First-principles data

crystal & space group & functional & remark & result & experiment \\
\hline
chalcopyrite CuGaS2 & - & LDA & the highest polar mode's & Γ-point TO mode frequency 367 cm⁻¹ & - \\
NaSc(SeO3)2 & Pnma & BLYP & - & formation enthalpy -1.7 eV/atom & - \\
monoclinic TlGaSe2 & C2/c & PBEsol & - & calculated electronic band gap 1.1 eV & band gap 1.95 eV (monoclinic, indirect) \\
cubic Laves phase LaAl2 & - & HSE06+D3 & - & cell length a 7.979 Å & a = 8.18 Å (C15 (Cu2Mg type), diffraction) \\
Ta5Ge3 & I4/mcm & r2SCANh & - & atomic volume 16 Å³/atom & - \\
C49 ZrSi2 & - & HSEsol & - & atomic volume 16 Å³/atom & volume 16.79 Å³/atom (diffraction) \\
Sr2(VO)3(SeO3)5 & Pnma & revPBE+D3 & - & formation enthalpy -1.6 eV/atom & - \\
Na2CdSnS4 & C2 & vdW-DF3-opt2 & - & calculated E_g^dir 1.78 eV & - \\
C2 K2 Mg1 O6 & R-3m & vdW-DF2 & - & G (polycrystalline average) 27.7 GPa; E (polycrystalline average) 72.2 GPa; polycrystalline Poisson's ratio ν 0.303; elastic stiffness c11 163 GPa; elastic stiffness c12 53.5 GPa; elastic stiffness c13 30.2 GPa & - \\
MoBr3 & Pmmn & PBE0 & - & Mo spin moment 2.07 μ_B & - \\
Fe2 Ge1 O4 & Fd-3m & optB86b-vdW & - & Fe spin moment 3.40 μ_B & ordered moment 4.05 μB (for Fe, the largest amplitude of a modulated moment, at 1.8 K, by neutron diffraction, on a powder) \\
alpha-Sm & R-3m & BEEF-vdW & - & atomic volume 34 Å³/atom & volume 33.12 Å³/atom (diffraction) \\